DFT results

formula & symmetry & case & observed & theory & remark & result \\
\hline
HfZrGe$_{2}$O$_{8}$ & I-4, #82 & +0.5% uniaxial strain along [110] & - & DFT (PBE) & - & volume 10.7 Å³ per atom \\
GeSiCSn & Pmn2$_{1}$, #31 & +2% uniaxial strain along [001], other dimensions held & - & PBEsol+D3(BJ) & - & energy relative to the unstrained cell 3.466 meV/atom; uniaxial stress, positive in tension 3.230 GPa \\
SrGa2HfO6 & Imm2 & - & - & SevenNet-0 (machine-learned potential) & - & volume 11.6 Å³ per atom \\
CuCoOSe & R3m, #160 & - & - & r2SCAN meta-GGA & - & hole mass (harmonic mean over directions) 1.765 m_e \\
PbSc$_{2}$ZrO$_{6}$ & R32, #155 & - & - & PET-OMAD-S (machine-learned potential) & - & volume 12.6 Å³ per atom \\
MgCd$_{2}$HgTe$_{4}$ & Cm, #8 & - & - & DFT (PBE) & - & formation energy -0.48 eV per atom \\
PbTaCSn & P3m1 & - & - & DFT-LDA & - & volume 20.4 Å³ per atom \\
GdNi6As4 & P-6m2 & - & - & PBE+U & - & volume 14.1 Å³ per atom \\
InAlN2 & R3m & on the lattice of InGaN2 & Al0.5In0.5N (alloy, wurtzite, P63mc): optical gap 2.56 eV (film, sputtered on sapphire, degenerate n-type 10^20-10^21 cm-3, Burstein-Moss shifted) & DFT (PBE) & - & theoretical band gap 0.41 eV \\
Na$_{6}$MnO$_{4}$ & P6$_{3}$mc, #186 & - & - & PBE+U & - & largest spin moment on one atom 4.470 μB \\
LaYAl$_{2}$O$_{6}$ & P4/mmm, #123 & - & - & DFT (PBE) & doubtful: it includes the strain energy of another functional's geometry & formation energy -3.39 eV per atom \\
C3Si & P-4m2 & - & - & DFT (PBEsol) & - & volume 7.9 Å³ per atom \\
Ge$_{2}$Ga$_{2}$S$_{5}$ & P-3m1, #164 & - & - & DFT-LDA & - & density of states within about 0.2 eV of the Fermi level 0.126 states/eV per atom \\
ordered Hf$_{0.5}$Zr$_{0.5}$Cl$_{4}$ & P-1, #2 & -2.4% biaxial strain in the (100) plane & - & optB88-vdW & doubtful & hole mass (harmonic mean over directions) 1.671 m_e \\
PdNiSi & P-62m, #189 & - & - & r²SCAN+rVV10 & doubtful: it includes the strain energy of another functional's geometry & formation energy -0.62 eV per atom \\
WO$_{3}$ & Pbcm, #57 & - & WO3 (P21/c): volume 13.24 Å³/atom (diffraction) & PET-MAD-S 1.6 (machine-learned potential) & - & volume 13.9 Å³ per atom \\